Computed values

We ran HSE on O6PbSr2U (space group Fm-3m, no. 225) and found that its computed smallest direct gap is 2.341 eV.

In the lab, Al2O5Si (andalusite, Pnnm) at ambient pressure shows a band gap of 9.2 eV (300 K, normal-incidence specular reflectance). We ran evGW@r2SCAN on Al2O5Si (space group Pnnm, no. 58) (at 16 GPa) and found that its computed smallest direct gap is 8.812 eV and its median energy of the optical transitions is 17.78 eV.

When O2S (space group Aea2, no. 41) (at 2 GPa) is calculated with GW (G0W0@r2SCAN), the computed smallest direct gap is 6.909 eV.

We ran r²SCAN on ScGe3O6H3 (space group R3m) and found that its computed smallest direct gap is 2.575 eV.

We ran HSE on cubic KNbO3 and found that its computed smallest direct gap is 3.563 eV.

When FeNb2S6 (space group Cm, no. 8) (+1.6% uniaxial strain along [010], other dimensions held) is calculated with r2SCAN+rVV10, the computed smallest direct gap is 1.278 eV.

We ran GW (G0W0@r2SCAN) on InGa7Te3Se5 (space group P3m1) (-3% biaxial strain in the (0001) plane) and found that its computed smallest direct gap is 1.254 eV.

When Ga2InN6Sc3 (space group Amm2, no. 38) (-1% biaxial strain in the (001) plane) is calculated with HSE, the computed smallest direct gap is 1.481 eV.

When Kr (solid, Fm-3m) at ambient pressure is measured, the band gap is 11.6 eV (single crystal). We ran HSE06+D3 on Kr (space group P63/mmc, no. 194) (at 1.5 GPa) and found that its computed smallest direct gap is 8.802 eV and its hole mass (harmonic mean over directions) is 1.694 m_e.

When Al2N8Sc3Y3 (space group R3m, no. 160) (-1.5% uniaxial strain along [1-100]) is calculated with HSE, the computed smallest direct gap is 1.779 eV, the energy relative to the unstrained cell is 2.485 meV/atom and the uniaxial stress, positive in tension is -4.615 GPa.

When C4H6 (space group C2/m, no. 12) is calculated with rVV10, the computed smallest direct gap is 4.774 eV.

We ran HSE on AlB2N2P (space group P3m1, no. 156) (at 4 GPa) and found that its computed smallest direct gap is 1.938 eV.

Experiment gives S3Zr (P21/m) a hole mass of 0.49 m_e (along a, nano-ARPES). Experiment gives S3Zr (ZrSe3 type, P21/m) a smallest direct gap of 2.57 eV (single crystal, E perpendicular to b, optical absorption). We ran HSE06+D3 on S3Zr (space group Cmcm, no. 63) and found that its computed smallest direct gap is 1.874 eV and its hole mass (harmonic mean over directions) is 0.859 m_e.

When C3H3BrN2S3 (space group P21/m) (-1% biaxial strain in the (001) plane) is calculated with HSE06+D3(BJ), the computed smallest direct gap is 2.317 eV.

We ran HSE06+D3(BJ) on HfO8W2 (space group P-3m1, no. 164) (-1% biaxial strain in the (0001) plane) and found that its computed smallest direct gap is 5.145 eV.

We ran HSE on RhC6N6H3 (space group P-31m) (on the lattice of CoC6N6H3) and found that its computed smallest direct gap is 7.498 eV.